Simulation summary

We ran GGA-PBEsol on Mg2CdZnS4 (space group R3m) and found that its volume is 17.6 Å^3/atom. Measurements on Sr2Ge (Pnma) find a volume of 33.67 Å³/atom (diffraction). When distrontium germanide (space group Fm-3m) is calculated with SCAN, the volume is 37.1 Å^3/atom. When Sn3Sb2 (space group P-3m1) is calculated with PET-MAD-S 1.6 (machine-learned potential), the volume is 30.7 Å^3/atom. We ran r²SCAN on PdTlRbF3Br (space group Pm) and found that its volume is 22.4 Å^3/atom. We ran r²SCAN on As2TlO4F (space group C2/m) (remark: doubtful: it relaxed to a cell whose proportions differ from the given one's by over 8%) and found that its volume is 13.0 Å^3/atom. We ran optB88-vdW on Li2AgPS4 (space group I-42m) and found that its volume is 19.9 Å^3/atom. We ran PET-OMat-S (machine-learned potential) on BaCaNi2Si2 (space group P4mm) and found that its volume is 22.4 Å^3/atom. As measured, Zn2AuCu (Fm-3m) has a volume of 14.38 Å³/atom (diffraction). When Zn2AuCu (space group P4/mmm) is calculated with GGA-PBEsol, the volume is 13.8 Å^3/atom. We ran PET-OMat-S (machine-learned potential) on Ga4AlNPAs3 (space group Cm) and found that its volume is 20.2 Å^3/atom. When MgCd3At8 (space group I-42m) is calculated with DFT-LDA, the volume is 41.4 Å^3/atom. We ran r²SCAN on In3Al5 (space group Amm2) (remark: doubtful: it relaxed to a cell whose proportions differ from the given one's by over 8%) and found that its volume is 21.8 Å^3/atom. When GaInZnSe2STe (space group P1) is calculated with PET-OMAD-S+D3(BJ) (machine-learned potential), the volume is 24.8 Å^3/atom.